{"compound": "La3Cu3Bi2Sb2", "space_group": "I213", "system": "temperature: 300, bands: hse06, carriers: holes, doping: 19", "method": "AMSET without the carriers' screening of phonons (r²SCAN's bands fitted to HSE06's, with spin-orbit coupling)", "S (AMSET, p = 10¹⁹ cm⁻³, T = 300 K) [uV/K]": 259, "AMSET power factor S²σ at optimal hole doping at 300 K [μW/(cm K²)]": 48.4, "(S²σ)_max for hole doping along the highest-PF axis (AMSET, T = 300 K) [μW/(cm K²)]": 48.4, "best-to-worst-axis S²σ ratio at 300 K from AMSET, at the hole concentration that maximises the best-axis S²σ": 1.0, "peak p-type ZT at 300 K with an assumed lattice thermal conductivity": 0.70}
{"compound": "Rb3CuO2", "space_group": "P21/c", "method": "r²SCAN+U", "volume [Å³/atom]": 23.5, "observed": "volume = 23.79 Å³/atom (diffraction)"}